crystal & symmetry & case & expt. & functional & remark & mean atomic volume [Å³/atom] \\
\hline
MgZnO2 & P-6m2 & - & - & AM05 & - & 11.3 \\
Al3NPAs & Imm2, No. 44 & -0.5% strain applied along the [010] axis & - & LAK & - & 17.4 \\
AlIrHfMg & F-43m, No. 216 & - & - & PBEsol+D3(BJ)-ATM & - & 15.7 \\
cassiterite (tin dioxide) & - & - & volume = 11.92 Å³/atom (diffraction) & PBEsol & - & 12.2 \\
ordered GeS0.5Se1.5 & Cm, No. 8 & -1.2% equibiaxial strain in (001) & - & PBEsol+D3(BJ) & - & 24.4 \\
Bi2SrO4 & C2/m, No. 12 & -1.5% equibiaxial strain in (100) & - & PET-OMAD-S+D3(BJ) (machine-learned potential) & - & 16.2 \\
CaSn3PbS5 & Imm2 & - & - & PBEsol & - & 24.0 \\
SnBaSSe & Pmm2, No. 25 & - & - & PBEsol & - & 30.6 \\
Zr2O & Pnnm, No. 58 & - & - & SCAN+rVV10 & - & 15.7 \\
MgZnPbSnS4 & P2/m & +2.4% uniaxial strain along [010] & - & BEEF-vdW & - & 22.2 \\
Hg2Mg2SSe3 & P3m1, No. 156 & - & - & SCAN & - & 26.7 \\
InS (indium monosulfide) & R-3m, No. 166 & -2% equibiaxial strain in (0001) & unstrained InS (Pnnm): volume = 23.29 Å³/atom (diffraction) & LDA & - & 24.6 \\
Hf3VPt4 & I4mm & - & - & r²SCAN & - & 17.6 \\
Ga2Mn2La & I4/mmm, No. 139 & - & - & r²SCAN+rVV10 & not the ground state & 20.3 \\
wurtzite zinc telluride & P63mc, No. 186 & - & volume = 27.59 Å³/atom (diffraction) & CHGNet 0.3.0 (machine-learned potential) & - & 29.6 \\
WBaS4 & I41/a, No. 88 & - & - & vdW-DF3-opt1 & - & 27.6 \\
Cs2SCl4IBr & I4mm, No. 107 & - & - & LDA & doubtful: it relaxed to a cell whose proportions differ from the given one's by over 8% & 28.1 \\
Sn4As7N & R3, No. 146 & - & - & HSEsol & - & 21.6 \\
Mo3S3Se2Te & Cm, No. 8 & -1.5% equibiaxial strain in (001) & - & r²SCAN+D3(BJ) & - & 19.7 \\
Pb2SiGe2 & Cm, No. 8 & - & - & BEEF-vdW & - & 30.7 \\
1T-palladium disulfide & - & - & PdS2 (Pbca): volume = 18.99 Å³/atom (diffraction) & rVV10 & - & 18.3 \\
Sr2Hg2PAs & P-6m2 & - & - & HSE06 & - & 26.7 \\
RaN2 & C2/c, No. 15 & - & - & r²SCAN-L & - & 20.1 \\
NaAlSnTeSe3 & P1 & - & - & LDA & - & 29.1 \\
Sn6SiO8 & F-43m, No. 216 & - & Sn6SiO8 (P63mc): volume = 18.77 Å³/atom (diffraction) & PBEsol & - & 18.2 \\
In2AuAgZr8 & C2/m, No. 12 & +3% equibiaxial strain in (001) & - & r²SCAN & - & 22.0 \\
TiHfCa2Sb4 & P2/m, No. 10 & - & - & r²SCAN & - & 27.2 \\
Ru2CaO6 & P-31m, No. 162 & - & - & HSE06 & - & 12.5 \\
PtCoY2C & P4/mmm, No. 123 & - & - & GAM & - & 18.0 \\
Zn2CuPd3 & P4/mmm, No. 123 & - & - & r²SCAN & - & 13.6 \\
Zr2GeTiO8 & I-4, No. 82 & - & - & r²SCAN+rVV10 & - & 10.5 \\
AuCsH2 & R-3m, No. 166 & - & - & PET-MAD-S 1.6 (machine-learned potential) & doubtful: it relaxed to a cell whose proportions differ from the given one's by over 8% & 27.3 \\